monoclinic BiSbTe3 in P2/m, P = 0.5 GPa by r2SCAN+D3(BJ) → unit-cell edge length a 7.498 angstrom, b-axis length 4.320 angstrom, lattice parameter c 10.60 angstrom, theoretical density 7.104 g/cc, mean distance to the closest neighbouring atom 3.041 angstrom, distance from tellurium to the closest atom in its first coordination shell 2.983 angstrom
orthorhombic K2Li4BiSb in Pmm2 by DFT-PBEsol → volume 27.6 Å3/atom
tetragonal Cu2GaSi in P4/mmm by DFT-r2SCAN → volume 13.1 Å3/atom
gamma-TeO2 in P2_12_12_1 by DFT-r2SCAN → b-axis length 4.883 angstrom, lattice parameter c 8.783 angstrom, theoretical density 5.574 g/cc, mean distance to the closest neighbouring atom 1.875 angstrom, distance from tellurium to the closest atom in its first coordination shell 1.859 angstrom, first-shell Te bond distance (max.) 2.178 angstrom; vs experiment: b = 4.881 Å (single crystal, 296 K, single-crystal X-ray diffraction, on the paper's own axes); TeO2 (tetragonal 422, P41212): density 5990 kg/m³
cubic CaSc3N in Pm-3m by WC → density of states within about 0.2 eV of the Fermi energy 1.428 states/eV per atom
tetragonal Ti2Pt2GeSi in P-4m2, (001) biaxial strain, ε∥ = +2.4%, ε⊥ = 0 by mTASK → theoretical E_gap 1.32 eV
Zr3HfSi4 in Pm by AM05 (remark: doubtful: it includes the strain energy of another functional's geometry) → formation energy -1.02 eV/atom
NaIn2Cl3 in Immm by DFT-PBEsol → formation energy -1.10 eV/atom
trigonal SrMgCu2Zn2 in P-3m1 by DFT-PBEsol → volume 18.9 Å3/atom
orthorhombic TiPd5 in Cmmm by PBEsol+SOC → density of states within about 0.2 eV of the Fermi energy 0.589 states/eV per atom
orthorhombic WMoRu3Rh3 in Amm2 by PET-OMAD-S (machine-learned potential) → formation energy -0.20 eV/atom
Lu2PdAg in P4/mmm by DFT-r2SCAN (remark: without LO-TO splitting) → highest phonon wavenumber at q = 0 (without LO–TO splitting) 127 cm⁻¹
tetragonal BeCdSi2As4 in I-4 by DFT-HSE06 → unit-cell edge length a 5.591 angstrom, lattice parameter c 10.93 angstrom, theoretical density 4.642 g/cc, mean distance to the closest neighbouring atom 2.356 angstrom, distance from silicon to the closest atom in its first coordination shell 2.357 angstrom, first-shell Si bond distance (max.) 2.386 angstrom
Z phase (TaCrN), biaxially strained by -0.75% in the (001) plane by DFT-PBEsol (remark: without LO-TO splitting) → highest phonon wavenumber at q = 0 (without LO–TO splitting) 616 cm⁻¹
ZrCuGe in P-62m by MACE-MPA-0 (machine-learned potential) → bulk modulus K 128 GPa
rhombohedral ScCuO2, biaxially strained by +1% in the (11-20) plane by DFT-PBEsol → volume 12.7 Å3/atom; vs experiment: unstrained ScCuO2 (R-3m): volume 12.75 Å³/atom (diffraction)